| compound | space group | system | method | remark | result | experiment |
|---|---|---|---|---|---|---|
| SnI2 | C2/m, #12 | Te_I defect (site 2 of 3), 1 in 18 | HISS | - | total spin moment ms of the cell 1 Bohr magnetons; highest spin moment of any atom 0.590 Bohr magnetons | - |
| YMnPdSi2 | I-4m2, #119 | (100) face, 6.0 Å film | PBEsol+DMFT | - | largest lasting magnetic moment of any d shell in the paramagnetic regime 3.441 Bohr magnetons; largest equal-time local magnetic moment of any d shell 3.593 Bohr magnetons | - |
| Al2TeSe4 | I4/m | neutral Se-on-Te antisite, 28-atom cell, from the pure elements | r²SCAN | - | defect formation energy 0.48 eV | - |
| CrSi2-type TaGe2 | - | - | PET-MAD-S 1.6 (machine-learned potential) | - | atomic volume 15.9 Å³/atom | volume = 15.79 Å³/atom (diffraction) |
| TiVN | P3m1 | - | r²SCAN | without LO-TO splitting | highest Γ-point phonon frequency 595 cm-1 | - |
| InGa3P2As2 | Cm, #8 | (010) face, 4.0 Å film | BLYP+D3 | - | EA 3.19 eV | - |
| Ge9C | R3m, #160 | - | r²SCAN | - | atomic volume 20.7 Å³/atom | - |
| Na2CdGeO4 | I-4, #82 | Ge_Cd[0] defect, 40-atom cell | HSE06 | - | computed maximum gap around the Fermi energy 2.590 eV; computed HOMO-LUMO energy gap ΔEHL 2.590 eV | - |